α-AgGaO2 was studied in hybrid DFT (HSE06), where its atomic volume equals 12 Å3/atom. In experiments on AgGaO2 (Pna21), the volume is 13.59 Å³/atom (293 K, diffraction).

Within the RPA on formation and cohesion (on PBEsol's orbitals), TiP2 in Pnma (remark: from hcp Ti) is found to have a formation energy from exact exchange plus RPA correlation (EXX+RPA) of -0.84 eV atom⁻¹.

Ag2LaLuS4 in Pc was studied in DFT (r2SCAN), where its shear modulus μ equals 21 GPa and its Young's modulus equals 55 GPa.

Within DFT (r2SCAN), Eu4As2O in I4/mmm is found to have a magnetic moment per atom of 4.0 μB per atom.

Within DFT (r2SCAN), CsBi2 in P-3m1 (spin polarization neglected) is found to have a calculated E_gap of 0.0 eV. When CsBi2 (Fd-3m) is measured, the band gap is 0 eV (a metal, no gap).

ThMn2Ni2Cu in P6/mmm was studied in DFT (PBE), where its atomic volume equals 15 Å3/atom.

SrZr2SnS6 in Pmn2_1 was studied in DFT (r2SCAN), where its atomic volume equals 23 Å3/atom.

La2LuMnO6 in P2_1/c was studied in DFT (PBE), where its maximum atomic magnetic moment μ_max equals 3.16 μ_B, its spontaneous magnetization equals 0.00 T and its energy by which FM order is favored over the best competing order equals -3 meV per magnetic atom.

Within r²SCAN+U+rVV10, Co2OCl2 in Fddd is found to have a volumetric mass density of 4.24 g/cm3 and an energy relative to the most stable decomposition products of 94 meV per atom.

ZrTi2N in C2221 was studied in DFT (r2SCAN), where its volumetric mass density equals 5.46 g/cm3, its energy relative to the most stable decomposition products equals 27 meV per atom, its energy of cohesion equals 6.03 eV atom⁻¹ and its density of states at the Fermi energy equals 0.53 per eV per atom.

Li4Cr2TcO7 in P-1 was studied in r²SCAN+rVV10, where its atomic volume equals 9 Å3/atom.

inverse perovskite Yb3PbO was studied in r²SCAN+rVV10, where its calculated E_gap equals 0.0 eV.